Simulation summary

Q: What does r2SCAN give for Fe2Cu2Sr3O5S2 in No. 139?
A: The highest magnetic moment on any atom is 3.58 Bohr magnetons, the magnetization is 0.00 T and the magnetic energy difference ΔE = E_other − E_FM (lowest-energy other order) is -374 meV per magnetic atom.

Task: estimate the r2SCAN result for ScMnSn2 in Pbam.
Answer: highest magnetic moment on any atom 3.70 Bohr magnetons, magnetization 0.46 T, absolute value of the spin polarization at E_F 19 % and magnetic energy difference ΔE = E_other − E_FM (lowest-energy other order) 4.8 meV per magnetic atom

Task: estimate the r²SCAN+rVV10 result for Zn4RhGd in No. 216.
Answer: highest magnetic moment on any atom 7.07 Bohr magnetons, magnetization 0.00 T and magnetic energy difference ΔE = E_other − E_FM (lowest-energy other order) -6 meV per magnetic atom

Task: estimate the HSE06 result for V2GdO4 in No. 62.
Answer: highest magnetic moment on any atom 6.85 Bohr magnetons, magnetization 0.00 T and magnetic energy difference ΔE = E_other − E_FM (lowest-energy other order) -51 meV per magnetic atom

Task: estimate the r2SCAN result for AgCs2F6 in No. 139 (remark: the magnetic order is undecided).
Answer: highest magnetic moment on any atom 0.38 Bohr magnetons, magnetization 0.06 T and magnetic energy difference ΔE = E_other − E_FM (lowest-energy other order) 1 meV per magnetic atom

Q: What does r²SCAN+U give for V2Al4O9 in No. 165?
A: The highest magnetic moment on any atom is 1.53 Bohr magnetons, the magnetization is 0.00 T and the magnetic energy difference ΔE = E_other − E_FM (lowest-energy other order) is -2 meV per magnetic atom.

Q: What does r2SCAN give for SnTi3 in No. 221?
A: The highest magnetic moment on any atom is 1.07 Bohr magnetons, the magnetization is 0.63 T, the absolute value of the spin polarization at E_F is 54 % and the magnetic energy difference ΔE = E_other − E_FM (lowest-energy other order) is 15 meV per magnetic atom.

Q: What does r2SCAN give for FeSi in P6/mmm?
A: The highest magnetic moment on any atom is 1.67 Bohr magnetons, the magnetization is 0.00 T, the absolute value of the spin polarization at E_F is 0.00 % and the magnetic energy difference ΔE = E_other − E_FM (lowest-energy other order) is -22.1 meV per magnetic atom.
Measurements on FeSi (phase not stated) find a saturation moment per atom of 0.1 μB (5 K, disordered alloy, per Fe atom, magnetisation measurements).

Task: estimate the r²SCAN+U result for Ag3FeV2O8 in C2/c.
Answer: highest magnetic moment on any atom 4.00 Bohr magnetons, magnetization 0.00 T and magnetic energy difference ΔE = E_other − E_FM (lowest-energy other order) -3 meV per magnetic atom

Task: estimate the r²SCAN+U result for Mo4La5O16 in No. 1.
Answer: highest magnetic moment on any atom 1.65 Bohr magnetons, magnetization 0.10 T and magnetic energy difference ΔE = E_other − E_FM (lowest-energy other order) -15 meV per magnetic atom

Task: estimate the r2SCAN result for Fe5Al8 in I-43m.
Answer: highest magnetic moment on any atom 2.39 Bohr magnetons, magnetization 0.00 T, absolute value of the spin polarization at E_F 0.00 % and magnetic energy difference ΔE = E_other − E_FM (lowest-energy other order) -31.1 meV per magnetic atom

Task: estimate the r²SCAN+U result for Fe3MgO5 in No. 63.
Answer: highest magnetic moment on any atom 3.88 Bohr magnetons, magnetization 0.00 T and magnetic energy difference ΔE = E_other − E_FM (lowest-energy other order) -94 meV per magnetic atom

Task: estimate the r2SCAN result for Al2Mn3B2 in No. 65.
Answer: highest magnetic moment on any atom 2.97 Bohr magnetons, magnetization 0.00 T, absolute value of the spin polarization at E_F 0.00 % and magnetic energy difference ΔE = E_other − E_FM (lowest-energy other order) -45 meV per magnetic atom

Q: What does r²SCAN+rVV10 give for Al3Ti4 in No. 139?
A: The highest magnetic moment on any atom is 0.68 Bohr magnetons, the magnetization is 0.00 T, the absolute value of the spin polarization at E_F is 0.00 % and the magnetic energy difference ΔE = E_other − E_FM (lowest-energy other order) is -33 meV per magnetic atom.

Task: estimate the PBE0 result for CuCrS2 (copper chromium disulfide) in No. 160.
Answer: highest magnetic moment on any atom 2.82 Bohr magnetons, magnetization 0.00 T and magnetic energy difference ΔE = E_other − E_FM (lowest-energy other order) -3 meV per magnetic atom
When it is measured, the ordered moment is 2.37 μB (for Cr, by neutron diffraction).

Q: What does r2SCAN give for Co10FeB3 in No. 225?
A: The highest magnetic moment on any atom is 3.12 Bohr magnetons, the magnetization is 1.47 T, the absolute value of the spin polarization at E_F is 68 % and the magnetic energy difference ΔE = E_other − E_FM (lowest-energy other order) is 96 meV per magnetic atom.